DFT results

PBEsol+SOC gives BaZn in Pm-3m an average volume per atom of 32.0 Å³ per atom.
DFT-r2SCAN gives CdInPS in R3m an average volume per atom of 25.6 Å³ per atom.
SevenNet-l3i5 (machine-learned potential) predicts that YRu₂Ga₂B in P4/mmm has an average volume per atom of 15.9 Å³ per atom.
As measured, LaNbO4 (C2/c) has a volume of 13.95 Å³/atom (diffraction). DFT-PBEsol gives LaNbO₄ in I4₁/a an average volume per atom of 13.8 Å³ per atom.
DFT-PBEsol gives Ag₂LaInSi in I4mm an average volume per atom of 21.4 Å³ per atom.
DFT-PBEsol predicts that KY2BiO6 in R3 (at 8 GPa) has an average volume per atom of 14.3 Å³ per atom.
PET-OMAD-S (machine-learned potential) predicts that ordered PbS₀.₂₅Te₀.₇₅ in R-3m has an average volume per atom of 31.4 Å³ per atom.
DFT-HSE06 predicts that CsRbK2ZnAs2 in R3m has an average volume per atom of 41.0 Å³ per atom.
When unstrained NbPt2 (Immm) is measured, the volume is 15.60 Å³/atom (diffraction). DFT-r2SCAN predicts that NbPt₂ in Immm (biaxial ε∥ = +1.6%, (001) plane) has an average volume per atom of 16.1 Å³ per atom.
GFN1-xTB (tight binding) gives GeSi₂ in P3m1 (uniaxial strain ε = +2.4% along [0001]) an average volume per atom of 23.0 Å³ per atom.
HSE12 gives Mg₄CuGa in I422 an average volume per atom of 19.3 Å³ per atom.
Experimentally, unstrained ZrTe (P-6m2) has a volume of 23.68 Å³/atom (diffraction). rVV10 predicts that ZrTe in P4/nmm (biaxial ε∥ = -1.2%, (001) plane) has an average volume per atom of 26.3 Å³ per atom.